Lu2SeS2 (Immm) by r2SCAN+rVV10 => lattice thermal conductivity along a at 300 K by the Boltzmann equation in r2SCAN 8.66 W/(m K), lattice thermal conductivity along b at 300 K by the Boltzmann equation in r2SCAN 7.84 W/(m K), lattice thermal conductivity along c at 300 K by the Boltzmann equation in r2SCAN 4.84 W/(m K), free path beyond which half of the heat is carried at 300 K by the Boltzmann equation in r2SCAN 79.3 nm, mean lattice thermal conductivity with one isotope of each element at 300 K by the Boltzmann equation in r2SCAN 7.16 W/(m K), share of the heat-carrying phonons' scattering that is by four-phonon collisions at 300 K by the Boltzmann equation in r2SCAN 13.2 %
AuKSe (Cmcm) by r2SCAN+rVV10 => lattice thermal conductivity along a at 300 K by the Boltzmann equation in r2SCAN 1.57 W/(m K), lattice thermal conductivity along b at 300 K by the Boltzmann equation in r2SCAN 0.50 W/(m K), lattice thermal conductivity along c at 300 K by the Boltzmann equation in r2SCAN 0.66 W/(m K), free path beyond which half of the heat is carried at 300 K by the Boltzmann equation in r2SCAN 4.9 nm, mean lattice thermal conductivity with one isotope of each element at 300 K by the Boltzmann equation in r2SCAN 0.92 W/(m K), share of the heat-carrying phonons' scattering that is by four-phonon collisions at 300 K by the Boltzmann equation in r2SCAN 25.7 %
Cu2CdGeTeSe3 (Cm) by r2SCAN+rVV10 => lattice thermal conductivity along a at 300 K by the Boltzmann equation in r2SCAN 3.87 W/(m K), lattice thermal conductivity along b at 300 K by the Boltzmann equation in r2SCAN 4.03 W/(m K), lattice thermal conductivity along c at 300 K by the Boltzmann equation in r2SCAN 3.55 W/(m K), free path beyond which half of the heat is carried at 300 K by the Boltzmann equation in r2SCAN 122.3 nm, mean lattice thermal conductivity with one isotope of each element at 300 K by the Boltzmann equation in r2SCAN 3.77 W/(m K), share of the heat-carrying phonons' scattering that is by four-phonon collisions in r2SCAN with dispersion forces at 300 K 15.2 %
cubic Ti3Zn2O8 by r2SCAN => lattice thermal conductivity along a at 300 K by the Boltzmann equation in r2SCAN 8.20 W/(m K), lattice thermal conductivity along b at 300 K by the Boltzmann equation in r2SCAN 8.20 W/(m K), lattice thermal conductivity along c at 300 K by the Boltzmann equation in r2SCAN 8.20 W/(m K), free path beyond which half of the heat is carried at 300 K by the Boltzmann equation in r2SCAN 141.8 nm, mean lattice thermal conductivity with one isotope of each element at 300 K by the Boltzmann equation in r2SCAN 8.25 W/(m K), share of the heat-carrying phonons' scattering that is by four-phonon collisions at 300 K by the Boltzmann equation in r2SCAN 7.0 %
In2Te2Se (Cc) by r2SCAN+rVV10 => lattice thermal conductivity along a at 300 K by the Boltzmann equation in r2SCAN 2.07 W/(m K), lattice thermal conductivity along b at 300 K by the Boltzmann equation in r2SCAN 1.33 W/(m K), lattice thermal conductivity along c at 300 K by the Boltzmann equation in r2SCAN 2.08 W/(m K), free path beyond which half of the heat is carried at 300 K by the Boltzmann equation in r2SCAN 46.1 nm, mean lattice thermal conductivity with one isotope of each element at 300 K by the Boltzmann equation in r2SCAN 1.79 W/(m K), share of the heat-carrying phonons' scattering that is by four-phonon collisions at 300 K by the Boltzmann equation in r2SCAN 20.7 %
GaAgGeS4 (I-4) by r2SCAN => lattice thermal conductivity along a at 300 K by the Boltzmann equation in r2SCAN 2.53 W/(m K), lattice thermal conductivity along b at 300 K by the Boltzmann equation in r2SCAN 2.53 W/(m K), lattice thermal conductivity along c at 300 K by the Boltzmann equation in r2SCAN 2.78 W/(m K), free path beyond which half of the heat is carried at 300 K by the Boltzmann equation in r2SCAN 47.2 nm, mean lattice thermal conductivity with one isotope of each element at 300 K by the Boltzmann equation in r2SCAN 2.64 W/(m K), share of the heat-carrying phonons' scattering that is by four-phonon collisions at 300 K by the Boltzmann equation in r2SCAN 17.9 % [experimental value: GaAgGeS4 (Fdd2): thermal conductivity = 0.399 W/(m K) (single crystal, 298 K)]
carlfriesite (CaTe3O8) by r2SCAN => lattice thermal conductivity along a at 300 K by the Boltzmann equation in r2SCAN 3.73 W/(m K), lattice thermal conductivity along b at 300 K by the Boltzmann equation in r2SCAN 2.67 W/(m K), lattice thermal conductivity along c at 300 K by the Boltzmann equation in r2SCAN 5.38 W/(m K), free path beyond which half of the heat is carried at 300 K by the Boltzmann equation in r2SCAN 31.8 nm, mean lattice thermal conductivity with one isotope of each element at 300 K by the Boltzmann equation in r2SCAN 4.10 W/(m K), share of the heat-carrying phonons' scattering that is by four-phonon collisions at 300 K by the Boltzmann equation in r2SCAN 4.9 %
ZnBa2O3 (C2/c) by r2SCAN => lattice thermal conductivity along a at 300 K by the Boltzmann equation in r2SCAN 1.82 W/(m K), lattice thermal conductivity along b at 300 K by the Boltzmann equation in r2SCAN 1.85 W/(m K), lattice thermal conductivity along c at 300 K by the Boltzmann equation in r2SCAN 2.15 W/(m K), free path beyond which half of the heat is carried at 300 K by the Boltzmann equation in r2SCAN 31.2 nm, mean lattice thermal conductivity with one isotope of each element at 300 K by the Boltzmann equation in r2SCAN 1.94 W/(m K), share of the heat-carrying phonons' scattering that is by four-phonon collisions at 300 K by the Boltzmann equation in r2SCAN 9.0 %
SnCaBa (Pnma) by r2SCAN+rVV10 => lattice thermal conductivity along a at 300 K by the Boltzmann equation in r2SCAN 1.63 W/(m K), lattice thermal conductivity along b at 300 K by the Boltzmann equation in r2SCAN 1.98 W/(m K), lattice thermal conductivity along c at 300 K by the Boltzmann equation in r2SCAN 1.66 W/(m K), free path beyond which half of the heat is carried at 300 K by the Boltzmann equation in r2SCAN 27.5 nm, mean lattice thermal conductivity with one isotope of each element at 300 K by the Boltzmann equation in r2SCAN 1.78 W/(m K), share of the heat-carrying phonons' scattering that is by four-phonon collisions at 300 K by the Boltzmann equation in r2SCAN 10.2 %
AlCuSeS (I212121) by r2SCAN => lattice thermal conductivity along a at 300 K by the Boltzmann equation in r2SCAN 5.20 W/(m K), lattice thermal conductivity along b at 300 K by the Boltzmann equation in r2SCAN 4.97 W/(m K), lattice thermal conductivity along c at 300 K by the Boltzmann equation in r2SCAN 5.17 W/(m K), free path beyond which half of the heat is carried at 300 K by the Boltzmann equation in r2SCAN 143.9 nm, mean lattice thermal conductivity with one isotope of each element at 300 K by the Boltzmann equation in r2SCAN 5.15 W/(m K), share of the heat-carrying phonons' scattering that is by four-phonon collisions at 300 K by the Boltzmann equation in r2SCAN 13.3 %
Pb3TiO5 (P21) by r2SCAN => lattice thermal conductivity along a at 300 K by the Boltzmann equation in r2SCAN 1.15 W/(m K), lattice thermal conductivity along b at 300 K by the Boltzmann equation in r2SCAN 0.88 W/(m K), lattice thermal conductivity along c at 300 K by the Boltzmann equation in r2SCAN 1.19 W/(m K), free path beyond which half of the heat is carried at 300 K by the Boltzmann equation in r2SCAN 17.6 nm, mean lattice thermal conductivity with one isotope of each element at 300 K by the Boltzmann equation in r2SCAN 1.08 W/(m K), share of the heat-carrying phonons' scattering that is by four-phonon collisions at 300 K by the Boltzmann equation in r2SCAN 14.7 %
wurtzite CdTe by r2SCAN+rVV10 => lattice thermal conductivity along a at 300 K by the Boltzmann equation in r2SCAN 3.78 W/(m K), lattice thermal conductivity along b at 300 K by the Boltzmann equation in r2SCAN 3.78 W/(m K), lattice thermal conductivity along c at 300 K by the Boltzmann equation in r2SCAN 4.04 W/(m K), free path beyond which half of the heat is carried at 300 K by the Boltzmann equation in r2SCAN 83.3 nm, mean lattice thermal conductivity with one isotope of each element at 300 K by the Boltzmann equation in r2SCAN 3.91 W/(m K), share of the heat-carrying phonons' scattering that is by four-phonon collisions at 300 K by the Boltzmann equation in r2SCAN 37.1 % [experimental value: CdTe (F-43m): thermal conductivity = 7.5 W/(m K) (300 K)]
monoclinic La2SiO5 by r2SCAN => lattice thermal conductivity along a at 300 K by the Boltzmann equation in r2SCAN 3.03 W/(m K), lattice thermal conductivity along b at 300 K by the Boltzmann equation in r2SCAN 2.65 W/(m K), lattice thermal conductivity along c at 300 K by the Boltzmann equation in r2SCAN 3.45 W/(m K), free path beyond which half of the heat is carried at 300 K by the Boltzmann equation in r2SCAN 33.2 nm, mean lattice thermal conductivity with one isotope of each element at 300 K by the Boltzmann equation in r2SCAN 3.10 W/(m K), share of the heat-carrying phonons' scattering that is by four-phonon collisions at 300 K by the Boltzmann equation in r2SCAN 4.9 %
MgTeO4 (P2/c) by r2SCAN+rVV10 => lattice thermal conductivity along a at 300 K by the Boltzmann equation in r2SCAN 12.74 W/(m K), lattice thermal conductivity along b at 300 K by the Boltzmann equation in r2SCAN 11.48 W/(m K), lattice thermal conductivity along c at 300 K by the Boltzmann equation in r2SCAN 17.42 W/(m K), free path beyond which half of the heat is carried at 300 K by the Boltzmann equation in r2SCAN 62.4 nm, mean lattice thermal conductivity with one isotope of each element at 300 K by the Boltzmann equation in r2SCAN 14.31 W/(m K), share of the heat-carrying phonons' scattering that is by four-phonon collisions at 300 K by the Boltzmann equation in r2SCAN 2.6 %
Si2BAs (I-42d) by r2SCAN => lattice thermal conductivity along a at 300 K by the Boltzmann equation in r2SCAN 89.42 W/(m K), lattice thermal conductivity along b at 300 K by the Boltzmann equation in r2SCAN 89.42 W/(m K), lattice thermal conductivity along c at 300 K by the Boltzmann equation in r2SCAN 87.32 W/(m K), free path beyond which half of the heat is carried at 300 K by the Boltzmann equation in r2SCAN 417.0 nm, mean lattice thermal conductivity with one isotope of each element at 300 K by the Boltzmann equation in r2SCAN 90.98 W/(m K), share of the heat-carrying phonons' scattering that is by four-phonon collisions at 300 K by the Boltzmann equation in r2SCAN 4.6 %
Ge2Se3 (R-3m) by r2SCAN+rVV10 (remark: without scattering by electrons; metallic, and in good metals electrons carry most of the heat; the lattice part leaves out scattering by electrons, so may be too high) => lattice thermal conductivity along a at 300 K by the Boltzmann equation in r2SCAN 3.96 W/(m K), lattice thermal conductivity along b at 300 K by the Boltzmann equation in r2SCAN 3.96 W/(m K), lattice thermal conductivity along c at 300 K by the Boltzmann equation in r2SCAN 0.81 W/(m K), mean lattice thermal conductivity with one isotope of each element at 300 K by the Boltzmann equation in r2SCAN 2.95 W/(m K), lattice thermal conductivity in r2SCAN with dispersion forces at 300 K in the best direction 4.0 W/(m K)
Mg2Sn2As3P (C2) by r2SCAN => lattice thermal conductivity along a at 300 K by the Boltzmann equation in r2SCAN 13.45 W/(m K), lattice thermal conductivity along b at 300 K by the Boltzmann equation in r2SCAN 12.23 W/(m K), lattice thermal conductivity along c at 300 K by the Boltzmann equation in r2SCAN 11.96 W/(m K), free path beyond which half of the heat is carried at 300 K by the Boltzmann equation in r2SCAN 214.2 nm, mean lattice thermal conductivity with one isotope of each element at 300 K by the Boltzmann equation in r2SCAN 13.08 W/(m K), share of the heat-carrying phonons' scattering that is by four-phonon collisions at 300 K by the Boltzmann equation in r2SCAN 8.4 %
GaZn3AgS5 (P1) by r2SCAN => lattice thermal conductivity along a at 300 K by the Boltzmann equation in r2SCAN 5.57 W/(m K), lattice thermal conductivity along b at 300 K by the Boltzmann equation in r2SCAN 4.05 W/(m K), lattice thermal conductivity along c at 300 K by the Boltzmann equation in r2SCAN 4.37 W/(m K), free path beyond which half of the heat is carried at 300 K by the Boltzmann equation in r2SCAN 214.8 nm, mean lattice thermal conductivity with one isotope of each element at 300 K by the Boltzmann equation in r2SCAN 4.72 W/(m K), share of the heat-carrying phonons' scattering that is by four-phonon collisions at 300 K by the Boltzmann equation in r2SCAN 15.9 %
CrSmB4 (Pbam) by r2SCAN (remark: without scattering by electrons or spins; metallic, and in good metals electrons carry most of the heat; the lattice part leaves out scattering by electrons, so may be too high) => lattice thermal conductivity along a at 300 K by the Boltzmann equation in r2SCAN 37.08 W/(m K), lattice thermal conductivity along b at 300 K by the Boltzmann equation in r2SCAN 33.68 W/(m K), lattice thermal conductivity along c at 300 K by the Boltzmann equation in r2SCAN 45.22 W/(m K), mean lattice thermal conductivity with one isotope of each element at 300 K by the Boltzmann equation in r2SCAN 43.11 W/(m K), lattice thermal conductivity in its best direction at 300 K by the Boltzmann equation in r2SCAN 45.22 W/(m K)
TiPdF6 (R-3) by r2SCAN (remark: without scattering by spins) => lattice thermal conductivity along a at 300 K by the Boltzmann equation in r2SCAN 4.22 W/(m K), lattice thermal conductivity along b at 300 K by the Boltzmann equation in r2SCAN 4.22 W/(m K), lattice thermal conductivity along c at 300 K by the Boltzmann equation in r2SCAN 5.89 W/(m K), mean lattice thermal conductivity with one isotope of each element at 300 K by the Boltzmann equation in r2SCAN 4.79 W/(m K), lattice thermal conductivity in its best direction at 300 K by the Boltzmann equation in r2SCAN 5.89 W/(m K)
Ga4SnSb2Te (I-42m) by r2SCAN+rVV10 => lattice thermal conductivity along a at 300 K by the Boltzmann equation in r2SCAN 14.77 W/(m K), lattice thermal conductivity along b at 300 K by the Boltzmann equation in r2SCAN 14.77 W/(m K), lattice thermal conductivity along c at 300 K by the Boltzmann equation in r2SCAN 13.46 W/(m K), free path beyond which half of the heat is carried at 300 K by the Boltzmann equation in r2SCAN 190.9 nm, mean lattice thermal conductivity with one isotope of each element at 300 K by the Boltzmann equation in r2SCAN 14.59 W/(m K), share of the heat-carrying phonons' scattering that is by four-phonon collisions in r2SCAN with dispersion forces at 300 K 13.1 %
Cu3TaSe3S (R3m) by r2SCAN => lattice thermal conductivity along a at 300 K by the Boltzmann equation in r2SCAN 5.26 W/(m K), lattice thermal conductivity along b at 300 K by the Boltzmann equation in r2SCAN 5.26 W/(m K), lattice thermal conductivity along c at 300 K by the Boltzmann equation in r2SCAN 4.92 W/(m K), free path beyond which half of the heat is carried at 300 K by the Boltzmann equation in r2SCAN 103.0 nm, mean lattice thermal conductivity with one isotope of each element at 300 K by the Boltzmann equation in r2SCAN 5.21 W/(m K), share of the heat-carrying phonons' scattering that is by four-phonon collisions at 300 K by the Boltzmann equation in r2SCAN 10.0 %
Cu2Ga2Te3S (C2) by r2SCAN => lattice thermal conductivity along a at 300 K by the Boltzmann equation in r2SCAN 7.49 W/(m K), lattice thermal conductivity along b at 300 K by the Boltzmann equation in r2SCAN 7.03 W/(m K), lattice thermal conductivity along c at 300 K by the Boltzmann equation in r2SCAN 7.05 W/(m K), free path beyond which half of the heat is carried at 300 K by the Boltzmann equation in r2SCAN 116.3 nm, mean lattice thermal conductivity with one isotope of each element at 300 K by the Boltzmann equation in r2SCAN 7.32 W/(m K), share of the heat-carrying phonons' scattering that is by four-phonon collisions at 300 K by the Boltzmann equation in r2SCAN 12.6 %
SnIn2ZnO6 (R3) by r2SCAN => lattice thermal conductivity along a at 300 K by the Boltzmann equation in r2SCAN 7.14 W/(m K), lattice thermal conductivity along b at 300 K by the Boltzmann equation in r2SCAN 7.14 W/(m K), lattice thermal conductivity along c at 300 K by the Boltzmann equation in r2SCAN 6.73 W/(m K), free path beyond which half of the heat is carried at 300 K by the Boltzmann equation in r2SCAN 59.0 nm, mean lattice thermal conductivity with one isotope of each element at 300 K by the Boltzmann equation in r2SCAN 7.05 W/(m K), share of the heat-carrying phonons' scattering that is by four-phonon collisions at 300 K by the Boltzmann equation in r2SCAN 7.9 %
NaCu3O2 (Ibam) by r2SCAN => lattice thermal conductivity along a at 300 K by the Boltzmann equation in r2SCAN 2.78 W/(m K), lattice thermal conductivity along b at 300 K by the Boltzmann equation in r2SCAN 4.41 W/(m K), lattice thermal conductivity along c at 300 K by the Boltzmann equation in r2SCAN 5.40 W/(m K), free path beyond which half of the heat is carried at 300 K by the Boltzmann equation in r2SCAN 11.9 nm, mean lattice thermal conductivity with one isotope of each element at 300 K by the Boltzmann equation in r2SCAN 4.24 W/(m K), share of the heat-carrying phonons' scattering that is by four-phonon collisions at 300 K by the Boltzmann equation in r2SCAN 22.7 %
Sn9TiO20 (C2/m) by r2SCAN+rVV10 => lattice thermal conductivity along a at 300 K by the Boltzmann equation in r2SCAN 26.85 W/(m K), lattice thermal conductivity along b at 300 K by the Boltzmann equation in r2SCAN 24.42 W/(m K), lattice thermal conductivity along c at 300 K by the Boltzmann equation in r2SCAN 22.28 W/(m K), free path beyond which half of the heat is carried at 300 K by the Boltzmann equation in r2SCAN 74.8 nm, mean lattice thermal conductivity with one isotope of each element at 300 K by the Boltzmann equation in r2SCAN 25.36 W/(m K), share of the heat-carrying phonons' scattering that is by four-phonon collisions at 300 K by the Boltzmann equation in r2SCAN 3.8 %
Li3As (P63/mmc) by r2SCAN+rVV10 => lattice thermal conductivity along a at 300 K by the Boltzmann equation in r2SCAN 3.53 W/(m K), lattice thermal conductivity along b at 300 K by the Boltzmann equation in r2SCAN 3.53 W/(m K), lattice thermal conductivity along c at 300 K by the Boltzmann equation in r2SCAN 3.44 W/(m K), free path beyond which half of the heat is carried at 300 K by the Boltzmann equation in r2SCAN 16.2 nm, mean lattice thermal conductivity with one isotope of each element at 300 K by the Boltzmann equation in r2SCAN 3.52 W/(m K), share of the heat-carrying phonons' scattering that is by four-phonon collisions at 300 K by the Boltzmann equation in r2SCAN 11.1 %
ZnBaCl4 (Pbcn) by r2SCAN => lattice thermal conductivity along a at 300 K by the Boltzmann equation in r2SCAN 0.94 W/(m K), lattice thermal conductivity along b at 300 K by the Boltzmann equation in r2SCAN 0.70 W/(m K), lattice thermal conductivity along c at 300 K by the Boltzmann equation in r2SCAN 0.62 W/(m K), free path beyond which half of the heat is carried at 300 K by the Boltzmann equation in r2SCAN 15.5 nm, mean lattice thermal conductivity with one isotope of each element at 300 K by the Boltzmann equation in r2SCAN 0.76 W/(m K), share of the heat-carrying phonons' scattering that is by four-phonon collisions at 300 K by the Boltzmann equation in r2SCAN 17.0 %
Mg3WN4 (Pmn21) by r2SCAN => lattice thermal conductivity along a at 300 K by the Boltzmann equation in r2SCAN 38.73 W/(m K), lattice thermal conductivity along b at 300 K by the Boltzmann equation in r2SCAN 31.69 W/(m K), lattice thermal conductivity along c at 300 K by the Boltzmann equation in r2SCAN 41.82 W/(m K), free path beyond which half of the heat is carried at 300 K by the Boltzmann equation in r2SCAN 206.8 nm, mean lattice thermal conductivity with one isotope of each element at 300 K by the Boltzmann equation in r2SCAN 38.81 W/(m K), share of the heat-carrying phonons' scattering that is by four-phonon collisions at 300 K by the Boltzmann equation in r2SCAN 2.2 %
Ga4InAs5 (Imm2) by r2SCAN+rVV10 => lattice thermal conductivity along a at 300 K by the Boltzmann equation in r2SCAN 24.53 W/(m K), lattice thermal conductivity along b at 300 K by the Boltzmann equation in r2SCAN 17.49 W/(m K), lattice thermal conductivity along c at 300 K by the Boltzmann equation in r2SCAN 20.28 W/(m K), free path beyond which half of the heat is carried at 300 K by the Boltzmann equation in r2SCAN 269.5 nm, mean lattice thermal conductivity with one isotope of each element at 300 K by the Boltzmann equation in r2SCAN 20.95 W/(m K), share of the heat-carrying phonons' scattering that is by four-phonon collisions at 300 K by the Boltzmann equation in r2SCAN 10.7 %
CrPSe3 (C2/m) by r2SCAN+rVV10 (remark: without scattering by spins) => lattice thermal conductivity along a at 300 K by the Boltzmann equation in r2SCAN 1.51 W/(m K), lattice thermal conductivity along b at 300 K by the Boltzmann equation in r2SCAN 3.78 W/(m K), lattice thermal conductivity along c at 300 K by the Boltzmann equation in r2SCAN 3.81 W/(m K), mean lattice thermal conductivity with one isotope of each element at 300 K by the Boltzmann equation in r2SCAN 2.85 W/(m K), lattice thermal conductivity in its best direction at 300 K by the Boltzmann equation in r2SCAN 3.82 W/(m K)
In2HgGeAs4 (I-42m) by r2SCAN+rVV10 (remark: without scattering by electrons; metallic, and in good metals electrons carry most of the heat; the lattice part leaves out scattering by electrons, so may be too high) => lattice thermal conductivity along a at 300 K by the Boltzmann equation in r2SCAN 3.58 W/(m K), lattice thermal conductivity along b at 300 K by the Boltzmann equation in r2SCAN 3.58 W/(m K), lattice thermal conductivity along c at 300 K by the Boltzmann equation in r2SCAN 3.40 W/(m K), mean lattice thermal conductivity with one isotope of each element at 300 K by the Boltzmann equation in r2SCAN 3.53 W/(m K), lattice thermal conductivity in its best direction at 300 K by the Boltzmann equation in r2SCAN 3.58 W/(m K)